{"formula": "(130)-oriented Ba₄Y₂Cu₅FeO₁₄ surface", "sg": "Cmmm", "case": "terminated by a half layer of O, with a half layer of O, O, O, BaCu and YCu beneath", "xc": "DFT-r2SCAN", "vacuum work function [eV]": 4.6}
{"formula": "(011)-oriented Hf₃TiN₂ surface", "sg": "Amm2", "case": "terminated by a half layer of Hf, with Hf, N and Hf beneath", "xc": "DFT-r2SCAN", "vacuum work function [eV]": 3.9}
{"formula": "(102)-oriented BaMg₄Si₃ surface", "sg": "P4/mmm", "case": "Mg-terminated, with Si beneath", "xc": "DFT-r2SCAN", "vacuum work function [eV]": 3.5}
{"formula": "(101)-oriented MnRhSi surface", "sg": "Pnma", "case": "MnSi-terminated, with Mn beneath", "xc": "DFT-r2SCAN", "vacuum work function [eV]": 4.3}
{"formula": "(101̄1)-oriented delafossite CoPdO₂ surface", "case": "terminated by a half layer of Pd, with O beneath", "experiment": "CoPdO2 (R-3m): work function = 7.8 eV (single crystal, (0001) face, scanning tunnelling microscopy)", "xc": "r2SCAN+U", "vacuum work function [eV]": 5.5}
{"formula": "(105)-oriented BaCdSb₂ surface", "sg": "I4/mmm", "case": "Sb-terminated, with Cd beneath", "xc": "r2SCAN+rVV10", "vacuum work function [eV]": 3.8}
{"formula": "WFe4Pt", "sg": "F-43m", "case": "(100) surface, ending in 2 Fe over W", "xc": "DFT-r2SCAN", "vacuum work function [eV]": 4.3}